- rhombohedral ordered GaP0.6Sb0.4 (space group R3m, no. 160), +1.6% strain along the [11-20] axis, no transverse cell relaxation: HISS theoretical minimum vertical band gap 0.672 eV, elastic strain energy 3.074 meV per atom, stress along the uniaxial loading direction (positive for tension) 2.528 GPa
- monoclinic NbNi2Si3 (space group Cm, no. 8): GGA-PBEsol (remark: doubtful: it relaxed to a cell whose proportions differ from the given one's by over 8%) atomic volume 13.9 A^3/atom
- triclinic Cd4Hg2S4TeSe (space group P1, no. 1): TPSS (remark: doubtful: it includes the strain energy of another functional's geometry) E_form -0.40 eV/atom
- tetragonal NaBeSb (space group P4/nmm, no. 129): GGA-PBEsol (remark: doubtful) ε_s 15.6
- cubic germanium monoselenide: r²SCAN E_form -0.14 eV/atom [experimental value: GeSe (Pnma): formation enthalpy -50.3 kJ/mol (298.15 K)]
- trigonal Ti3S2Se4 (space group P-3m1, no. 164): optB88-vdW theoretical bandgap energy 0.00 eV
- monoclinic C5Si3 (space group Cm, no. 8): r²SCAN atomic volume 9.2 A^3/atom
- rhombohedral CrMo3Ru2 (space group R-3m, no. 166), under biaxial strain of -1.2% in the (11-20) plane: HSE theoretical bandgap energy 0.00 eV
- trigonal Y2O2S (yttrium oxide sulfide) (space group P-3m1, no. 164), in the Bi2O2S lattice: HSE theoretical bandgap energy 3.89 eV [experimental value: unstrained Y2O2S (P-3m1): band gap 4.6 eV]
- hexagonal CrN (chromium mononitride) (space group P-6m2, no. 187): r²SCAN C13 184.1 GPa, C33 1007 GPa, C44 190.1 GPa, ν_H 0.239, longitudinal wave velocity of the polycrystalline aggregate 10.28 km s⁻¹, speed of sound (shear waves, polycrystal) 6.020 km s⁻¹ [experimental value: CrN (Fm-3m): Poisson's ratio 0.22 (film)]
- rhombohedral GaAl3BP5 (space group R3m, no. 160): HSE theoretical minimum vertical band gap 1.660 eV, directional harmonic mean hole mass ⟨1/m_h*⟩⁻¹ 0.336 m0
- hexagonal TlAgS (space group P-6m2, no. 187): MACE-MPA-0 (machine-learned potential) (remark: without LO-TO splitting) highest phonon wavenumber at q = 0 (without LO–TO splitting) 177 cm^-1
- monoclinic K4CaSnSe2Te2 (space group Pm, no. 6), in the K4SnPbSe2Te2 lattice: revM06 theoretical minimum vertical band gap 3.280 eV
- orthorhombic Al5Sn (space group Cmmm, no. 65): SG4 E_form 0.06 eV/atom
- LaPd4In2 (space group I4/mmm): GGA-PBEsol E_form -0.69 eV/atom
- cubic PdGaAl (space group F-43m, no. 216): SevenNet-0 (machine-learned potential) E_form -0.57 eV/atom
- tetragonal RhPt (space group I41/amd, no. 141): WC density of states within about 0.2 eV of the Fermi energy 1.742 states/eV per atom, average band velocity magnitude at E_F 3.648 10⁵ m/s
- triclinic ZnIn3PSe4 (space group P1, no. 1): r²SCAN atomic volume 27.3 A^3/atom
- In2Br4ICl (space group Cm), on the lattice of Sc2Br4ICl: DD-r²SCANH theoretical bandgap energy 4.61 eV
- monoclinic CaCo3ZnAl (space group P2/m, no. 10): optB88-vdW density of states within about 0.2 eV of the Fermi energy 1.007 states/eV per atom, electron spin polarization in an energy window around E_F -51.99 %, highest spin moment of any atom 1.221 μB
- triclinic TaTiMo10 (space group P-1, no. 2): r²SCAN lattice parameter a 5.244 Å, lattice parameter b 5.246 Å, lattice parameter c 7.055 Å, ρ 10.41 g/cm^3, average distance from each atom to its closest neighbor 2.714 Å, shortest Mo–neighbor distance in the first coordination shell 2.696 Å
- triclinic V2Au (space group P-1, no. 2): HSE density of states within about 0.4 eV of the Fermi energy 0.621 states/eV per atom
- tetragonal YZr2N3 (space group I4/mmm, no. 139), under biaxial strain of -1% in the (001) plane: r²SCAN+SOC atomic volume 12.6 A^3/atom
- rhombohedral Al5N2PAs2 (space group R3m, no. 160): HSE (remark: doubtful: it includes the strain energy of another functional's geometry) E_form -0.60 eV/atom
- orthorhombic FePb2 (space group Fmmm, no. 69): v2-sregTM density of states within about 0.4 eV of the Fermi energy 0.639 states/eV per atom, highest spin moment of any atom 2.439 μB
- BaYF5 (space group P4/mmm), -1.5% biaxial strain in the (001) plane: r²SCAN+D3(BJ) atomic volume 13.7 A^3/atom
- chalcopyrite copper indium selenide, (110)-plane biaxial strain: +2.4%, cell clamped out of plane: r²SCAN average distance from each atom to its closest neighbor 2.509 Å, shortest In–neighbor distance in the first coordination shell 2.650 Å, distance from indium to the furthest atom in its first coordination sphere 2.661 Å
- FeCr2S4 (space group C2/m), at 12 GPa: DFT-LDA atomic volume 11.8 A^3/atom [experimental value: FeCr2S4 (Fd-3m) at ambient pressure: volume 17.83 Å³/atom (diffraction)]
- HfSeH2 (space group I4mm): PET-OMat-S (machine-learned potential) (remark: without LO-TO splitting) highest phonon wavenumber at q = 0 (without LO–TO splitting) 1639 cm^-1
- cubic MnRh (space group Pm-3m, no. 221), under biaxial strain of +0.8% in the (110) plane: r²SCAN ρ 9.399 g/cm^3, average distance from each atom to its closest neighbor 2.614 Å, shortest Mn–neighbor distance in the first coordination shell 2.614 Å, distance from manganese to the furthest atom in its first coordination sphere 2.638 Å, strain component in the direction normal to (110) -0.590 %
- trigonal CsScCdCl6 (space group P312, no. 149): r²SCAN lattice parameter a 6.704 Å, lattice parameter c 7.789 Å, ρ 2.755 g/cm^3, average distance from each atom to its closest neighbor 2.628 Å
- Zr3Mg (space group Pmmm): optB86b-vdW atomic volume 22.2 A^3/atom